cubic ordered Sn0.25Si0.75C (space group P-43m, No. 215), -3.6% uniaxial deformation along [111]
functional: MACE-MPA-0 (machine-learned potential)
volume per atom: 11.5 Å³ per atom

MgZn5Se6 (space group Pmm2)
functional: DFT-PBEsol
heat of formation: -0.75 eV atom⁻¹

tetragonal Ag3CrO3 (space group P42/mnm, No. 136)
functional: DFT-r2SCAN
largest on-site spin moment: 2.850 μB

trigonal PbSi3C3Sn (space group P3m1, No. 156)
functional: DFT-PBEsol
mean density of states in a window of roughly ±0.2 eV centred on EF: 0.246 states/eV per atom

trigonal ordered Ga0.5Al0.5N (space group P3m1, No. 156), -2.4% isotropic strain within the (11-20) plane
functional: PBE0@PBE
calculated Eg: 4.76 eV

rhombohedral BaSc2SnO6 (space group R32, No. 155)
functional: vdW-DF-C09
conduction-band effective mass: 0.39 mₑ

rhombohedral YScB2O6 (space group R-3, No. 148)
functional: HSE03
calculated Eg: 6.29 eV

tetragonal W2NiCuAl4 (space group P4/mmm, No. 123)
functional: DFT-PBE
mean density of states in a window of roughly ±0.2 eV centred on EF: 0.831 states/eV per atom

orthorhombic ZrTaV2Si4 (space group Pmmm, No. 47)
functional: DFT-PBEsol
volume per atom: 14.6 Å³ per atom

trigonal ordered In0.5Ga0.5P (space group P3m1, No. 156)
functional: DFT-PBEsol
lattice constant a: 3.986 Å
lattice parameter c: 13.20 Å
ρ_calc: 4.507 g/cm³
⟨dNN⟩: 2.420 Å

Cd2ZnS2Se (space group Imm2)
functional: PET-OMAD-S (machine-learned potential)
heat of formation: -0.65 eV atom⁻¹

WC-type WN, +1% isotropic strain within the (0001) plane
functional: DFT-PBEsol
lowest Γ-point phonon frequency excluding acoustic modes (imaginary reported as negative): 465.7 cm^-1

monoclinic In2GeHfO7 (space group Cm, No. 8)
functional: DFT (LDA)
remark: doubtful
harmonic mean of the directional hole effective masses: 2.963 mₑ

orthorhombic Pb3ZrTi2O9 (space group Cmmm, No. 65), at 7.5 gigapascals
functional: DFT-PBEsol
harmonic mean of the directional hole effective masses: 0.429 mₑ

monoclinic Ti4Ge3C (space group Pm, No. 6)
functional: DFT-PBE
ρ_calc: 5.112 g/cm³
⟨dNN⟩: 2.220 Å
lattice constant a: 5.883 Å
b lattice parameter: 3.650 Å
lattice parameter c: 6.703 Å
β (conventional cell): 108.0 deg

hexagonal Ti3Ni3Ge2Si (space group P-6, No. 174)
functional: optB88-vdW
mean density of states in a window of roughly ±0.2 eV centred on EF: 0.641 states/eV per atom

B2 MgLi (space group Pm-3m, No. 221)
functional: DFT (LDA)
remark: without LO-TO splitting
top zone-centre optical mode: 331 cm^-1

Cr2B (space group I4/mcm)
functional: DFT-PBEsol
volume per atom: 9.1 Å³ per atom
experimental value: volume = 9.67 Å³/atom (diffraction)

monoclinic ordered Sn0.5Si0.5O2 (space group C2, No. 5), -0.8% uniaxial deformation along [010]
functional: DFT-PBEsol
volume per atom: 18.1 Å³ per atom

tetragonal Sc3TiAl2O9 (space group P4/mmm, No. 123)
functional: DFT-PBEsol
heat of formation: -2.94 eV atom⁻¹

hexagonal close-packed Ti
functional: DFT (LDA)
remark: doubtful
average Fermi velocity: 2.483 10⁵ m/s

monoclinic Li3V3S5Se (space group Cm, No. 8), -1.5% isotropic strain within the (001) plane
functional: DFT-PBEsol
mean density of states in a window of roughly ±0.4 eV centred on EF: 0.444 states/eV per atom
strain energy per atom: 3.542 meV per atom
mean biaxial stress (tension positive): -2.502 GPa

orthorhombic KBiHf2O6 (space group Amm2, No. 38), at 15 gigapascals
functional: HSE06@PBE
calculated Eg: 5.37 eV

tetragonal TiWO5 (space group I4mm, No. 107)
functional: DFT-r2SCAN
remark: doubtful
conduction-band effective mass: 0.41 mₑ